As1 Ga1 In1 N1(11-20) [No. 160], 3.6 Å thick film by DFT-PBEsol -> computed band-gap energy 1.56 eV
Sn2Sb2Se5 [Cm], (010) surface, 5.9 Å film by WC -> computed band-gap energy 1.05 eV
Ca1 H6 Os1 Sr1(110) [No. 216], 7.8 Å thick film by DFT-PBEsol -> computed band-gap energy 1.85 eV
Mo1 N2 V1(10-10) [No. 164], 4.9 Å thick film by DFT-r2SCAN -> computed band-gap energy 0.00 eV
Al2 Cu1 Mn1(110) [No. 123], 7.9 Å thick film by DFT-r2SCAN -> computed band-gap energy 0.00 eV
Ba2 O6 Ti1 Zr1 [No. 225] by B3LYP -> computed band-gap energy 4.24 eV [observed: Ba2 O6 Ti1 Zr1 (alloy, Pm-3m): band gap 3.3 eV (diffuse reflectance)]
O6 Sn1 Sr2 Ti1 [No. 123] by mBJ -> computed band-gap energy 3.79 eV
Zintl phase sodium thallide by DFT-PBE -> computed band-gap energy 0.00 eV
TiGePTe2 [R3m], sheet, 2 layers by PBE+D3(BJ) -> computed band-gap energy 0.00 eV
Mg3 O4 Zn1(11-20) [No. 166], 4.5 Å thick film by DFT-r2SCAN -> computed band-gap energy 1.16 eV
F6 K1 Ti1 Tl1 [No. 156] by AM05 -> computed band-gap energy 3.83 eV
YAlO3, (11-20) film, about 11 Å thick (on the ordered crystal's own axes), with S for the outermost O by HSE06@PBE -> computed band-gap energy 4.56 eV